Computed values

niobium metal (Nb) by PET-OMAD-S (machine-learned potential) → Hill-averaged Poisson ratio 0.428, longitudinal wave speed cL in a polycrystal 4.486 km s⁻¹, transverse wave speed cT in a polycrystalline solid 1.589 km s⁻¹, Debye temperature derived from elastic moduli 206.8 K; vs measured: Poisson's ratio 0.38 (bcc, 293 K), longitudinal speed of sound 4.92 km/s (polycrystal, 293 K), transverse speed of sound 2.076 km/s (298 K, quasi-isotropic), Debye temperature 276 K (bcc, calorimetric)
zinc(II) selenide (ZnSe), uniaxial strain ∥ [111]: -1% by DFT-PBEsol → transverse wave speed cT in a polycrystalline solid 2.306 km s⁻¹, Debye temperature derived from elastic moduli 273.3 K; vs measured: unstrained ZnSe (F-43m): transverse speed of sound 2.46 km/s, Debye temperature 289 K (calorimetric, low-temperature heat capacity)
trigonal SrSn2Sb2 (P-3m1, trigonal) by PET-MAD-S 1.6 (machine-learned potential) (remark: without LO-TO splitting) → highest Γ-point phonon frequency 125 cm^-1
hexagonal lanthanum monophosphide (LaP) (P6_3/mmc, hexagonal) by DFT-PBEsol (remark: without LO-TO splitting) → highest Γ-point phonon frequency 275 cm^-1
cadmium(II) telluride (CdTe) by bond-order (force field) → cell volume per atom 34 A^3/atom; vs measured: volume 34.01 Å³/atom (diffraction)
cubic Mg3PbSe4 (Pm-3m, cubic) by PET-OMat-S (machine-learned potential) → E_f -1.0 eV/atom
tetragonal Mo2RhPt (P4mm, tetragonal), lattice fixed to that of Ru2RhPt by DFT (r2SCAN) → calculated energy band gap 0.0 eV
TiSi2 (I4/mmm) by DFT (LDA) → DOS within ~0.2 eV of EF 0.770 states/eV per atom, average Fermi velocity 4.283 10⁵ m/s, relative energy vs. the Fddd polymorph 207.4 meV atom⁻¹
AlB2-type yttrium diboride (P6/mmm, hexagonal), P = 3 GPa by DFT-PBEsol → unit-cell parameter a 3.256 angstrom, lattice constant c 3.800 angstrom, density ρ 5.260 g cm⁻³, average nearest-neighbor distance 2.144 angstrom, shortest center-to-vertex distance in the B coordination polyhedron 1.880 angstrom, maximum distance from B to its first-shell neighbors 1.880 angstrom; vs measured: YB2 (AlB2 type, P6/mmm) at ambient pressure: density 5.05 g/cm³ (calculated from lattice parameters); YB2 (P6/mmm) at ambient pressure: a = 3.304, c = 3.846 Å (diffraction)
Li2CN2 (I4/mmm), -1% uniaxial strain along [001] by DFT-PBE → calculated smallest valence-to-conduction band gap at the same k-point 3.711 eV
rock-salt BaTe (Fm-3m), +1.5% uniaxial strain along [001], other dimensions held by DFT (r2SCAN) → E_strained − E_unstrained 1.809 meV atom⁻¹, uniaxial stress (tension positive) 1.000 GPa
tetragonal InAl2PAs2 (I-4m2, tetragonal), +1.5% equibiaxial strain in (001) by DFT (LDA) → cell volume per atom 23 A^3/atom